According to LDA, dinickel boride (space group P6$_3$/mmc, no. 194) has a volume of 8.7 Å³ per atom. When Ni2B (I4/mcm) is measured, the volume is 8.82 Å³/atom (diffraction). According to PET-OMAD-S+D3(BJ) (machine-learned potential), Cs2Sn2Br5Cl (space group Pmc21) (remark: doubtful: the cell and its end members may not have kept one structure) has an energy of mixing from CsSnBr3 and CsSnCl3 in the Pnma structure of 6.892 meV/atom. At the LDA level, rubidium hexafluorotantalate (space group Fm-3m, no. 225) shows a shear modulus (Hill average) of 6.04 GPa, a Young's modulus (Hill average) of 16.65 GPa, an elastic constant C11 of 60.42 GPa, an elastic constant C12 of 4.21 GPa and an elastic constant C44 of 0.37 GPa. At the PBEsol level, NaCuF$_2$ (space group P6$_3$/mmc, no. 194) shows an energy of formation of -1.69 eV per atom. At the PET-OMat-S (machine-learned potential) level, MgTlAsCl6 (space group P312) (on the lattice of MgTlSbCl6) (remark: without LO-TO splitting) shows a top optical phonon of 272 cm⁻¹. At the HSE06 level, V2Ga3 (space group C2/m) shows a bulk modulus of 138 GPa. According to r2SCAN, KAgAlF$_6$ (space group C2, no. 5) (remark: without LO-TO splitting) has a top optical phonon of 616 cm⁻¹. According to r2SCAN, BaCuZnIn (space group R3m, no. 160) has a volume of 26.2 Å³ per atom. At the optB88-vdW level, RhCuAg$_3$ (space group Cm, no. 8) shows a density of states within about 0.4 eV of the Fermi level of 0.647 states/eV per atom and an energy of mixing from RhCu4 and RhAg4 in the I4/m structure of 56.10 meV/atom. At the r2SCAN+D3(BJ) level, MgCd$_5$Te$_6$ (space group C222, no. 21) shows a volume of 34.4 Å³ per atom. At the HSE06 level, Nb$_3$Al$_5$As (space group C2, no. 5) shows a calculated band gap of 0.00 eV. According to rVV10, Sr$_8$RuIr$_3$ (space group Pm-3m, no. 221) (+2% strain applied along the [111] axis) has a volume of 32.2 Å³ per atom. According to MS0, AgBC$_4$P$_4$ (space group P-43m, no. 215) has an energy of formation of 1.02 eV per atom. At the MS1 level, CaZr2Ag2 (space group I4/mmm) shows an energy of formation of 0.01 eV per atom. At the WC level, NbPt (space group P4/mmm, no. 123) (in the NbRh lattice) shows a calculated band gap of 0.00 eV. In experiments on unstrained NbPt (phase not stated), the band gap is 0 eV (a metal, no gap). According to PBEsol, SnCd$_5$Se$_5$Te (space group P3m1, no. 156) has a volume of 23.6 Å³ per atom.